First-principles data

GGA-PBE gives Li₃SeS₂ [P4/mmm] (under 5 GPa) a volume of 14.6 Å³ per atom.
GGA-PBEsol gives MgZrBi₂ [R3̄m] (-0.5% strain applied along the [0001] axis) a volume of 26.8 Å³ per atom.
GLLB-SC gives Ga5AlN6 [P3m1] (+1% uniaxial strain along [11-20]) a hole mass (harmonic mean over directions) of 0.578 m_e.
GGA-PBE gives ordered W₀.₇₅Mo₀.₂₅O₃ [P4mm] (-0.8% equibiaxial strain in (001)) (remark: doubtful) an energy relative to the unstrained cell of 2.432 meV/atom.
GGA-PBEsol gives monoclinic LiBO₂ a shortest distance from B to its first shell of neighbours of 1.332 Å and a longest distance from B to its first shell of neighbours of 1.412 Å.
MACE-MPA-0 (machine-learned potential) predicts that InCrO₃ [Pna2₁] (+2.4% equibiaxial strain in (100)) has a volume of 11.4 Å³ per atom.
PET-OMat-S (machine-learned potential) predicts that ideal β-cristobalite SiO₂ (+3.6% strain applied along the [001] axis) has an energy relative to the unstrained cell of 6.057 meV/atom and a uniaxial stress, positive in tension of 3.237 GPa.
GGA-PBEsol predicts that RbW₂O₆ [Fm3̄m] (+1.5% equibiaxial strain in (001)) has a density of 7.604 g/cm³, a mean distance to the nearest neighbour of 2.041 Å, a shortest distance from O to its first shell of neighbours of 1.932 Å, a longest distance from O to its first shell of neighbours of 1.969 Å and a strain normal to the (001) plane of -0.414 %.
GGA-PBEsol gives LaYPt₄Sn₄ [P4mm] a formation energy of -0.85 eV per atom.
GGA-PBE predicts that MnBi₂Se₂Te₂ [R3m] ((0001) biaxial strain, ε_∥ = +2%, ε_⊥ = 0) has a net magnetic moment of 0.71 μB per atom.
RPBE gives ordered LiTa₀.₅Nb₀.₅O₃ [R3̄] a calculated smallest direct gap of 2.933 eV.
PBE+D3 gives ordered Na₀.₅Li₀.₅InSe₂ [C222₁] (remark: doubtful: it includes the strain energy of another functional's geometry) a formation energy of -0.82 eV per atom.
PBE0@PBE gives BiInO3 [C2/m] a calculated smallest direct gap of 3.671 eV.
GGA-PBE gives ZnSiN2 [P3m1] (at 4.5 GPa) a lowest optical phonon at the zone centre (negative if imaginary) of 161.3 cm⁻¹.
r²SCAN predicts that Nb₃CP₂ [P3̄m1] has a density of states within about 0.2 eV of the Fermi level of 0.497 states/eV per atom.
SevenNet-0 (machine-learned potential) predicts that PbSi₂N₄ [I4̄2d] has a volume of 12.2 Å³ per atom.
LDA predicts that SnGe3SeTe3 [Cm] (+2% biaxial strain in the (001) plane, other dimensions held) (remark: doubtful) has a mean electron effective mass of 0.22 electron masses.
GGA-PBEsol predicts that Ga₇P₃Sb₄ [R3m] (+1% strain applied along the [0001] axis) has a volume of 24.9 Å³ per atom.
GGA-PBEsol predicts that ordered Ge₀.₃₇₅Si₀.₆₂₅ [Pmm2] (+3% equibiaxial strain in (001)) (remark: doubtful) has an energy relative to the unstrained cell of 16.60 meV/atom.
GGA-PBEsol predicts that In₂Ga₂NSb₃ [R3m] (remark: doubtful: it includes the strain energy of another functional's geometry) has a formation energy of 0.23 eV per atom.
GGA-PBE gives zinc-blende InP [F-43m] a volume of 26.5 Å³ per atom. Measurements on it find a volume of 25.41 Å³/atom (diffraction).
GGA-PBE predicts that Sr2ZnMoO6 [Fm-3m] (at 2.5 GPa) has a lowest optical phonon at the zone centre (negative if imaginary) of -142.3 cm⁻¹.
HSE06@PBE gives ordered CdS₀.₅Se₀.₅ [Cm] (+3% [100]/[010] shear strain) a calculated smallest direct gap of 1.563 eV.
LDA predicts that ScAlBN₃ [P3m1] (remark: doubtful) has a mean electron effective mass of 2.26 electron masses.
r2SCAN+rVV10 gives Li₂Mg₄PtNi [R3̄m] a density of states within about 0.2 eV of the Fermi level of 0.398 states/eV per atom.
GGA-PBEsol gives a sheet of ZrVS4 a net magnetic moment of 0.16 μB per atom.
vdW-DF-cx gives Ba₂LaNbO₆ [C2/m] (+1.5% strain applied along the [001] axis) a volume of 16.1 Å³ per atom. When unstrained Ba2LaNbO6 (C2/m) is measured, the volume is 15.61 Å³/atom (300 K, diffraction).
r²SCAN gives BaLaNi₂S₆ [Fm3̄m] (in the CaLaNi₂S₆ lattice) a calculated band gap of 0.00 eV.
PET-MAD-S 1.6 (machine-learned potential) gives Y₂Se₂HI [Pmm2] (-1.5% equibiaxial strain in (010)) an energy relative to the unstrained cell of 3.168 meV/atom and a mean in-plane stress, positive in tension of -1.427 GPa.
GGA-PBE gives face-centered cubic Pd a lattice constant a of 3.943 Å, a density of 11.53 g/cm³ and a mean distance to the nearest neighbour of 2.788 Å. Experiment gives it a = 3.89 Å (cubic) and a density of 12.02 g/cm³ (wrought metal).
r²SCAN predicts that a two-dimensional crystal of BSb has an electron affinity of 4.21 eV.
GGA-PBE predicts that Cd₂SnSe₃ [P3̄m1] has a lowest optical phonon at the zone centre (negative if imaginary) of 41.60 cm⁻¹.